First-principles data

In experiments on TlS (I4/mcm), the band gap is 0.94 eV (thermal gap from electrical transport). mTASK gives tetragonal TlS (I4/mcm, No. 140) (at the r2SCAN+rVV10 geometry) a calculated Eg of 1.17 eV.